Simulation summary

Al4P3Sb (Amm2), +2% uniaxial strain along [100] by PET-OMat-S (machine-learned potential) => mean atomic volume 23.2 Å^3/atom
ordered Ti0.5Zr0.5Se2 (P-3m1) by rVV10 => mean atomic volume 24.2 Å^3/atom [experimental value: Ti0.5Zr0.5Se2 (P2/m): volume = 23.13 Å³/atom (diffraction)]
MoNi2Al (P4/mmm) by PBEsol => mean atomic volume 12.2 Å^3/atom
YInGe2O7 (C2), -2% equibiaxial strain in (001) by r2SCAN => mean atomic volume 13.2 Å^3/atom
K2Na2OSe (P4mm) by r2SCAN => mean atomic volume 22.4 Å^3/atom
LaBN2 (R-3m), -0.75% biaxial strain in the (10-10) plane by vdW-DF-C09 => mean atomic volume 16.5 Å^3/atom [experimental value: unstrained LaBN2 (P-1): volume = 12.64 Å³/atom (diffraction)]
W2Mo2GeSi7 (P4mm) by SOGGA11 => mean atomic volume 14.0 Å^3/atom
Ti2CuAl (P4/mmm) by PBEsol => mean atomic volume 14.6 Å^3/atom
KSbS2 (C2/c) by r2SCAN => mean atomic volume 29.8 Å^3/atom
LuIr2Al3 (P6/mmm) by LAK => mean atomic volume 16.9 Å^3/atom
K2ZrWO6 (Fm-3m) by r2SCAN => mean atomic volume 13.2 Å^3/atom
MoPt (P-6m2) by HSE06 => mean atomic volume 15.0 Å^3/atom